First-principles data

[PBEsol] zirconium molybdenum telluride (ZrMoTe8) (space group P422): unit-cell parameter a = 6.466 Å, unit cell dimension c = 6.871 Å, mass per unit volume = 6.983 g/cm³, ⟨dNN⟩ = 2.839 Å
[PBE] zirconium silicide (ZrSi2) (space group Cmcm): unit-cell parameter a = 3.705 Å, cell length b = 14.80 Å, unit cell dimension c = 3.677 Å, mass per unit volume = 4.856 g/cm³, ⟨dNN⟩ = 2.584 Å, minimum first-shell distance around Zr = 2.722 Å; vs experiment: a = 3.706, b = 14.735, c = 3.672 Å (diffraction, on the paper's own axes), density = 4880 kg/m³ (orthorhombic)
[PBEsol] Cu12AlZnBi2 (space group P-6m2): unit-cell parameter a = 5.493 Å, unit cell dimension c = 8.382 Å, mass per unit volume = 9.650 g/cm³, ⟨dNN⟩ = 2.555 Å, minimum first-shell distance around Al = 2.620 Å, distance from aluminum to the furthest atom in its first coordination sphere = 2.752 Å
[PBE+D3(BJ)] Zr2TiSnS8 (space group P2/m): unit-cell parameter a = 6.265 Å, cell length b = 3.577 Å, unit cell dimension c = 11.29 Å, mass per unit volume = 3.973 g/cm³, ⟨dNN⟩ = 2.511 Å, interaxial angle β in the conventional cell = 90.45 degrees